According to r²SCAN, 1T-chromium ditelluride has a cohesive energy of 3.04 eV per atom.
At the SCAN level, FLiBe (space group R-3) shows a cell volume per atom of 11 Å³/atom. Measurements on it find a volume of 10.82 Å³/atom (diffraction).
At the revPBE level, Os (space group P63/mmc) shows an elastic tensor component C33 of 805 GPa, an elastic tensor component C44 of 251 GPa and an elastic tensor component C66 of 251 GPa. As measured, Os (P63/mmc) has a C33 of 819.9 GPa (single crystal, 300 K), a C44 of 270 GPa (single crystal) and a C66 of 268 GPa (single crystal).
At the GGA-PBE level, alpha-uranium disilicide shows a spin magnetic moment of U of 1.62 μ_B.
According to optB88-vdW, GdCOB (space group Cm) has a net spin moment of 0.4 Bohr magnetons per atom.
According to r2SCAN+D4, NH4Cl (space group P-43m) has a unit cell dimension a of 3.810 Å.
At the r2SCAN+D4 level, chalcopyrite CuInSe2 (space group I-42d) shows a heat of formation of -0.5 eV per atom. Measurements on it find a formation enthalpy of -200 kJ/mol.
At the B3LYP level, luberoite (Pt5Se4) shows a heat of formation of -0.4 eV per atom. As measured, Pt5Se4 (P21/c) has a formation enthalpy of -241.67 kJ/mol.
According to revPBE+D3, orthorhombic BeSiN2 (space group Pna21) has a K_0 of 235 GPa.
According to r2SCANh, chrome carbide (space group Pnma) has a cell volume per atom of 9 Å³/atom. In experiments on it, the volume is 8.98 Å³/atom (diffraction).
At the PBE0 level, TaPt3 (space group P21/m) shows a cell volume per atom of 15 Å³/atom. Experimentally, it has a volume of 15.35 Å³/atom (diffraction).
At the rev-vdW-DF2 level, C40 tantalum disilicide shows a unit cell dimension a of 4.796 Å and a unit cell dimension c of 6.587 Å. In experiments on it, a = 4.773, c = 6.552 Å (CrSi2 type).
At the OFR2 level, Ga2GeNa2S6 (space group Fdd2) shows a unit cell dimension a of 12.550 Å, a unit-cell edge length b of 22.432 Å and a unit cell dimension c of 7.226 Å. Experiment gives it a = 12.405, b = 22.73, c = 7.274 Å (single crystal, 293 K, single-crystal X-ray diffraction, on the paper's own axes).
At the LAK level, scheelite lithium gadolinium fluoride (remark: in its own antiferromagnetic order) shows a net spin moment of 0.0 Bohr magnetons per atom.
According to HSE06, Ba5Nb4O15 (space group P-3m1) has an optical dielectric constant of 4.36.
At the BLYP level, GdRh (space group Pm-3m) shows a spin magnetic moment of Gd of 6.94 μ_B and a spin magnetic moment of Rh of 0.00 μ_B.
At the optB86b-vdW level, MoSi2-type Al2Os shows a heat of formation of -0.5 eV per atom.
At the RPBE level, LaPdBi (space group F-43m) shows a unit cell dimension a of 7.022 Å. Experiment gives LaPdBi (F-43m) a = 6.82 Å.
According to r2SCAN0, rock-salt ZrC (space group Fm-3m) has a heat of formation of -1.1 eV per atom. As measured, it has a formation enthalpy of -207.1 kJ/mol (298 K).
At the OFR2 level, Bi4Pb7Se13 (space group C2/m) shows a unit cell dimension a of 14.025 Å, a unit-cell edge length b of 4.207 Å, a unit cell dimension c of 23.518 Å and a β of 96.73 degrees. Experiment gives it a = 13.991, b = 4.262, c = 23.432 Å (300 K, on the paper's own axes).
At the HSE06 level, α-lithium orthoborate shows an optical dielectric constant of 2.48.
According to RPBE, fluorite cadmium fluoride (space group Fm-3m) has a static dielectric constant of 12. When it is measured, the static permittivity is 8.3 (fluorite).
According to r²SCAN, beryllium telluride (space group F-43m) has a cohesive energy of 3.50 eV per atom. Measurements on it find a cohesive energy of 661 kJ/mol (heats of formation).
According to r2SCAN+rVV10, orthorhombic neodymium orthoferrite (remark: 4f levels left out) has a calculated bandgap energy of 1.7 eV. Measurements on it find an optical gap of 2.06 eV (orthorhombic).